DFT-PBEsol predicts that W substituting for Ta in TaNi6Zn in P4/mmm (1 in 4) has an electronic DOS in a window of about ±0.4 eV centered on the Fermi energy of 0.785 states/eV per atom. r²SCAN+rVV10 predicts that hafnium zirconium iron arsenide (Hf₄Zr₂FeAs₂) in Amm2, orthorhombic has an electronic DOS in a window of about ±0.4 eV centered on the Fermi energy of 0.763 states/eV per atom and an E_mix (ref. Zr₆FeAs₂ and Hf₆FeAs₂, both P6̄2m) of 30.65 meV atom⁻¹. HSE12s gives Ca2Ni in Pnma an electronic DOS in a window of about ±0.4 eV centered on the Fermi energy of 0.583 states/eV per atom. r²SCAN+SOC gives the Ti-Fe-In compound Ti₆FeIn₂ in P6̄2m, hexagonal an electronic DOS in a window of about ±0.4 eV centered on the Fermi energy of 1.096 states/eV per atom. DFT-r2SCAN predicts that strontium iron lead oxide (Sr₂FePbO₆) in P2₁/c, monoclinic (remark: not the ground state) has an electronic DOS in a window of about ±0.4 eV centered on the Fermi energy of 0.096 states/eV per atom, a spin polarisation near the Fermi level of 58.70 % and a largest local spin magnetic moment μ_spin of 3.261 Bohr magnetons. DFT (LDA) predicts that the Au-In compound Au₅In in P2/m, monoclinic has an electronic DOS in a window of about ±0.4 eV centered on the Fermi energy of 0.307 states/eV per atom. DFT-r2SCAN predicts that fluorine substituting for sulfur in Cu₃AsS₄ in P4̄3m, cubic (1 in 16) (remark: doubtful: the average over energy may be far from the value at the Fermi level itself, and can even change the other way) has an electronic DOS in a window of about ±0.4 eV centered on the Fermi energy of 0.339 states/eV per atom. DFT-HSE06 predicts that tin substituting for platinum in damiaoite (In₂Pt) (1 in 8) has an electronic DOS in a window of about ±0.4 eV centered on the Fermi energy of 0.320 states/eV per atom. r²SCAN+SOC predicts that calcium substituting for barium in Ba-Zn compound BaZn₂ in Imma, orthorhombic (1 in 8) has an electronic DOS in a window of about ±0.4 eV centered on the Fermi energy of 0.623 states/eV per atom. DFT-PBEsol gives a neutral oxygen interstitial in tungsten molybdenum oxide (W₄MoO₁₂) in I4/mmm, tetragonal (34-atom cell) an electronic DOS in a window of about ±0.4 eV centered on the Fermi energy of 0.350 states/eV per atom, a spin polarisation near the Fermi level of -9.35 % and a largest local spin magnetic moment μ_spin of 0.913 Bohr magnetons. DFT-PBEsol predicts that a neutral Pt-on-Pd antisite in Sc4RhPt2Pd in R-3m (32-atom cell) has an electronic DOS in a window of about ±0.4 eV centered on the Fermi energy of 0.621 states/eV per atom. rSCAN predicts that the Nb-Al compound Nb₃Al₅ in P4/mmm, tetragonal has an electronic DOS in a window of about ±0.4 eV centered on the Fermi energy of 0.405 states/eV per atom. r²SCAN+rVV10 predicts that a neutral tellurium antisite on the selenium site (site 2 of 3) in WTaSe₃Te in Imm2, orthorhombic (24-atom cell) has an electronic DOS in a window of about ±0.4 eV centered on the Fermi energy of 0.447 states/eV per atom. As measured, Sr3CoIrO6 (R-3c) has an ordered moment of 3.6 μB (for Co, 4 K, neutron powder diffraction). DFT-PBEsol gives strontium cobalt iridium oxide (Sr₃CoIrO₆) in R3̄c, rhombohedral (remark: doubtful: the run may have ended in a false, metastable or unconverged electronic or spin state) an electronic DOS in a window of about ±0.4 eV centered on the Fermi energy of 0.479 states/eV per atom, a spin polarisation near the Fermi level of -53.36 % and a largest local spin magnetic moment μ_spin of 2.623 Bohr magnetons. DFT-PBEsol gives Ir substituting for Ta in θ-TaN in P-6m2 (1 in 18) an electronic DOS in a window of about ±0.4 eV centered on the Fermi energy of 0.098 states/eV per atom. vdW-DF2 gives Mg2Ga9Al in P4/mmm an electronic DOS in a window of about ±0.4 eV centered on the Fermi energy of 0.381 states/eV per atom. r²SCAN+SOC predicts that arsenic substituting for silicon (site 2 of 2) in ordered Ti₅Ge₁.₅Si₁.₅ in Amm2, orthorhombic (1 in 6) has an electronic DOS in a window of about ±0.4 eV centered on the Fermi energy of 0.673 states/eV per atom. DFT-HSE06 gives the Fe-Ga compound Fe₈Ga in Immm, orthorhombic an electronic DOS in a window of about ±0.4 eV centered on the Fermi energy of 0.344 states/eV per atom, a spin polarisation near the Fermi level of -35.98 % and a largest local spin magnetic moment μ_spin of 2.915 Bohr magnetons. GAM predicts that Ni5AsTe2 in Fmmm has an electronic DOS in a window of about ±0.4 eV centered on the Fermi energy of 0.728 states/eV per atom. DFT-r2SCAN predicts that the Mg-Pt-Sn compound MgPtSn in P6̄2m, hexagonal has an electronic DOS in a window of about ±0.4 eV centered on the Fermi energy of 0.344 states/eV per atom. DFT-PBEsol predicts that a neutral missing copper atom (site 2 of 3) in strontium copper aluminum germanide (Sr₂Cu₄AlGe₃) in P4̄m2, tetragonal (30-atom cell) has an electronic DOS in a window of about ±0.4 eV centered on the Fermi energy of 0.441 states/eV per atom. DFT-HSE06 gives Ga substituting for Al in hcp Al in P63/mmc (1 in 48) an electronic DOS in a window of about ±0.4 eV centered on the Fermi energy of 0.393 states/eV per atom. DFT (LDA) predicts that the Ni-Cu-Al compound NiCu₂Al in I4/mmm, tetragonal has an electronic DOS in a window of about ±0.4 eV centered on the Fermi energy of 0.433 states/eV per atom. DFT-r2SCAN gives filled skutterudite LaRu4As12 in Im-3 an electronic DOS in a window of about ±0.4 eV centered on the Fermi energy of 0.426 states/eV per atom. DFT (LDA) predicts that Bi substituting for Zr (site 1 of 2) in Zr2Ti3NbN6 in P3m1 (1 in 8) has an electronic DOS in a window of about ±0.4 eV centered on the Fermi energy of 0.393 states/eV per atom. DFT-PBEsol gives CuCrSnSe4 in Imma an electronic DOS in a window of about ±0.4 eV centered on the Fermi energy of 0.305 states/eV per atom, a spin polarisation near the Fermi level of 20.16 % and a largest local spin magnetic moment μ_spin of 2.662 Bohr magnetons. optPBE-vdW gives a neutral chlorine interstitial in Bi₂YbO₄Cl in P4/mmm, tetragonal (32-atom cell) (remark: doubtful: the average over energy may be far from the value at the Fermi level itself, and can even change the other way) an electronic DOS in a window of about ±0.4 eV centered on the Fermi energy of 0.497 states/eV per atom. DFT-PBEsol gives hafnium substituting for tantalum in Ta-W-Cr compound TaWCr₂ in P4/mmm, tetragonal (25% Hf) an electronic DOS in a window of about ±0.4 eV centered on the Fermi energy of 0.723 states/eV per atom. DFT-r2SCAN gives the Rh-In compound Rh₂In₉ in P2₁/c, monoclinic an electronic DOS in a window of about ±0.4 eV centered on the Fermi energy of 0.313 states/eV per atom. HSEsol predicts that lithium substituting for palladium in AlInNi₂Pd₂Ti₂ in P4̄m2, tetragonal (1 in 8) has an electronic DOS in a window of about ±0.4 eV centered on the Fermi energy of 0.518 states/eV per atom. DFT-PBEsol gives rhodium substituting for niobium in L10 IrNb (12.5% Rh) an electronic DOS in a window of about ±0.4 eV centered on the Fermi energy of 0.812 states/eV per atom. DFT-HSE06 gives strontium magnesium silicide (Sr₂Mg₅Si₃) in Cmm2, orthorhombic an electronic DOS in a window of about ±0.4 eV centered on the Fermi energy of 0.204 states/eV per atom.